Computed values

When BeSTe$_4$ [I-4] is calculated with DFT (r2SCAN), the volume is 28.6 Å³/atom.

We ran DFT-PBEsol on perovskite potassium zinc fluoride [Pm-3m] and found that its shear modulus (Hill average) is 36.74 GPa, its Young's modulus (Hill average) is 95.82 GPa, its elastic constant C11 is 138.9 GPa, its elastic constant C12 is 52.86 GPa and its elastic constant C44 is 33.07 GPa. In the lab, KZnF3 (Pm-3m) shows a shear modulus of 39.2 GPa (cubic perovskite, 295 K, Hill average of measured single-crystal elastic constants, ultrasonic pulse), a C11 of 134.5 GPa, a C12 of 52.7 GPa and a C44 of 38.1 GPa.

When zinc-blende AlP [F-43m] is calculated with DFT (LDA), the bulk modulus is 90 GPa. Experimentally, AlP (F-43m) has a bulk modulus of 95 GPa.

We ran PET-OMAD-S (machine-learned potential) on C$_2$TaTi [R-3m] and found that its bulk modulus is 261 GPa.

When layered α-AlLiO$_2$ (ε_[0001] = -1.5%, uniaxial) is calculated with PET-OMat-S (machine-learned potential), the lowest optical phonon at the zone centre (negative if imaginary) is 244.6 cm⁻¹, the mean lattice thermal conductivity at 300 K is 19.92 W/(m K), the lattice thermal conductivity across the c axis at 300 K is 24.93 W/(m K), the lattice thermal conductivity along the c axis at 300 K is 9.889 W/(m K) and the mean lattice thermal conductivity at 300 K with a single isotope of each element is 20.54 W/(m K). Measurements on unstrained AlLiO2 (P41212) find a thermal conductivity of 13.5 W/(m K) (300 K, experimental value quoted from Ortiz et al.).

When In [I4/mmm] is calculated with DFT (r2SCAN), the resistivity times mean free path, ρλ (in the basal plane) is 6.758 10⁻¹⁶ Ω m² and the resistivity times mean free path, ρλ (along c) is 7.715 10⁻¹⁶ Ω m².

When TaW$_2$ [I4/mmm] is calculated with DFT (LDA), the volume is 15.9 Å³/atom.

When ordered ZnS$_{0.5}$Te$_{0.5}$ [R3m] is calculated with PBEsol on HSE06 bands + spin-orbit coupling, the electron mobility at 300 K (mean over directions) is 489.9 cm²/(V s), the electron mobility at 300 K (in the basal plane) is 478.6 cm²/(V s), the electron mobility at 300 K (along c) is 512.7 cm²/(V s), the electron mobility at 300 K (in the strained plane, on average) is 478.6 cm²/(V s), the electron mobility at 300 K (normal to the strained plane) is 512.7 cm²/(V s) and the hole mobility at 300 K (mean over directions) is 183.2 cm²/(V s).